With DFT-r2SCAN, we obtain for the point defect Bi(Te) (site 1 of 2) in Y4SeSTe4 (Imm2) (1 of 12 replaced) a lattice constant a of 4.545 Å, a lattice constant b of 19.56 Å, a lattice constant c of 7.888 Å, a mean distance from the doped site to its 4 nearest neighbours of 3.203 Å and a change in volume per atom of 0.470 %.
Calculations on rutile CrO2 (P42/mnm) with DFT-PBEsol yield a lattice constant a of 4.397 Å, a lattice constant c of 2.890 Å, a density of 4.993 g/cm³, a mean distance to the nearest neighbour of 1.886 Å and a shortest distance between two atoms of 1.886 Å. In the lab, it shows a = 4.41, c = 2.91 Å (tetragonal) and a density of 4.89 g/cm³ (tetragonal, 298 K).
With DFT-PBEsol, we obtain for AgPS3 (C2/m) a lattice constant a of 11.12 Å, a lattice constant b of 6.729 Å and a lattice constant c of 7.044 Å. Measurements on it find a = 11.21, b = 6.998 Å (X-ray diffraction, on the paper's own axes).
Calculations on TaVO5 (Pnma) with DFT-PBEsol yield a lattice constant a of 11.91 Å, a lattice constant b of 5.557 Å and a lattice constant c of 6.987 Å. When it is measured, a = 11.86, b = 5.516, c = 6.928 Å (diffraction, on the paper's own axes).